Calculated properties

1. CrS in P63/mmc: MACE-MPA-0 (machine-learned potential) (remark: doubtful: it relaxed to a cell whose proportions differ from the given one's by over 8%) average volume per atom 14.3 A^3/atom [measured: volume 14.81 Å³/atom (diffraction)]
2. tetragonal Ba5Bi2OSe in #123: r²SCAN effective mass of electrons 0.25 mₑ
3. tetragonal ScTaCoZn in #99: MS1 DOS near EF (about ±0.2 eV) 0.754 states/eV per atom, ⟨vF⟩ 2.502 10⁵ m/s
4. HfTa4N4 in I4/m: r²SCAN average volume per atom 11.8 A^3/atom
5. Ti8SnGeN4O2 in Imm2, -2.4% biaxial strain in the (001) plane: r²SCAN (remark: doubtful) energy relative to the unstrained structure 17.09 meV per atom
6. cubic CaCe2O4 in #227: PBEsol E_form -3.14 eV per atom
7. TaPd3Si5 in Imm2: r²SCAN E_form -0.12 eV per atom
8. FeZn13 in C2/m, -1.2% biaxial strain in the (001) plane: r²SCAN average volume per atom 13.7 A^3/atom [measured: unstrained FeZn13 (C2/m): volume 14.66 Å³/atom (293 K, diffraction)]